DFT results

Crystal  Space group  Case  Method  Volume per atom [Å³ per atom]  experiment
orthorhombic Ir<sub>2</sub>VTa<sub>3</sub>  Fmm2, No. 42  -  r²SCAN  16.7  -
tetragonal CoRuTa<sub>2</sub>  P4/mmm, No. 123  at 12 GPa  PBEsol  14.1  -
BaMgYTaO6  F-43m  -  SevenNet-l3i5 (machine-learned potential)  13.1  -
tetragonal Ni<sub>12</sub>NbZrSb<sub>2</sub>  I4/mmm, No. 139  -  r²SCAN  12.5  -
trigonal Ga<sub>2</sub>Al<sub>4</sub>AsBi<sub>5</sub>  P3m1, No. 156  ε<sub>biax</sub> = +2% in the (11-20) plane  MS1  31.5  -
Sc2Hf5ZrN8  I4/mmm  -3% biaxial strain in the (110) plane  PBEsol  10.8  -
hexagonal AlNb<sub>3</sub>N<sub>2</sub>  P6<sub>3</sub>/mmc, No. 194  -  r²SCAN+SOC  13.1  -
orthorhombic AlAgS<sub>2</sub>  Amm2, No. 38  -  PBEsol  20.9  AlAgS2 (P3m1): volume = 18.14 Å³/atom (diffraction)
rhombohedral Y<sub>3</sub>B  R-3m, No. 166  -  SG4  25.8  -
orthorhombic BiIn<sub>2</sub>IrO<sub>8</sub>  Cmmm, No. 65  ε<sub>biax</sub> = +1.6% in the (001) plane  PBEsol  13.1  -
rhombohedral Pt<sub>3</sub>Lu<sub>2</sub>Mg<sub>2</sub>  R-3m, No. 166  -  PET-OMat-S (machine-learned potential)  20.3  -
monoclinic C<sub>6</sub>H<sub>8</sub>N<sub>2</sub>O<sub>2</sub>  P2<sub>1</sub>/c, No. 14  at 8 GPa  r²SCAN+D3(BJ)  6.7  C6H8N2O2 (P21/c) at ambient pressure: volume = 8.64 Å³/atom (173 K, diffraction)